Computed values

compound & symmetry & case & method & remark & result & observed \\
\hline
Hg2Zn2S3Te & P3m1 & - & r²SCAN & without LO-TO splitting & highest phonon wavenumber at q = 0 (without LO–TO splitting) 319 cm-1 & - \\
BaMgAsBr & P4/nmm & - & r²SCAN & - & atomic volume 29.5 A^3/atom & - \\
Mg2ZnN2 & I4/mmm & under biaxial strain of -3.6% in the (100) plane & r2SCAN0 & - & calculated band-gap energy 1.84 eV & - \\
La6Al2O & Fm-3m & +1.5% uniaxial strain parallel to [110] & r²SCAN & - & DOS near E_F (about ±0.2 eV) 0.912 states/eV per atom; E_strained − E_unstrained 1.256 meV per atom; uniaxial stress (tension positive) 0.928 GPa & - \\
Rh2Cu3 & R-3m & - & HSE & doubtful: it includes the strain energy of another functional's geometry & E_f 0.21 eV per atom & - \\
SrZn2In & F-43m & same cell size and shape as SrMg2In & HISS & without LO-TO splitting & highest phonon wavenumber at q = 0 (without LO–TO splitting) 129 cm-1 & - \\
Ta4Pd & I4/mmm & - & PET-MAD-S 1.6 (machine-learned potential) & - & elastic stiffness c44 78.53 GPa; Poisson's ratio from the Hill-averaged bulk and shear moduli 0.367; polycrystalline longitudinal sound velocity 3.882 km/s; shear sound speed (polycrystalline) 1.779 km/s; θ_D from elastic constants 230.6 K & - \\
α-quartz GeO2 & P3121 & +0.8% uniaxial strain parallel to [1-100] & HSE & - & calculated minimum direct energy gap 5.524 eV & unstrained GeO2 (hexagonal, quartz type, P3121): band gap 6.6 eV \\
GaTiO & P4/nmm & - & MACE-MPA-0 (machine-learned potential) & - & frequency of the lowest Γ-point optical mode (negative values denote imaginary frequencies) -38.88 cm-1 & - \\
cubic CaSiO3 perovskite & - & under biaxial strain of +4.5% in the (110) plane & GGA-PBEsol & - & atomic volume 9.8 A^3/atom & unstrained CaSiO3 (P-1): volume 12.18 Å³/atom (diffraction) \\
ZnSiO3 & R32 & - & GGA-PBEsol & - & signed birefringence (n_ε − n_ω) -0.054 & - \\
Al4CN2O & I-42m & pressurized to 9 GPa & PET-OMAD-S (machine-learned potential) & - & atomic volume 10.4 A^3/atom & - \\